Computed values

Calculations on InTe₃ (P3̄m1, #164) with rev-vdW-DF2 yield a volume of 35.7 Å³ per atom.
With r2SCAN, we obtain for SmRhO₃ (Pnma, #62) a volume of 11.9 Å³ per atom. Measurements on it find a volume of 11.81 Å³/atom (294 K, diffraction).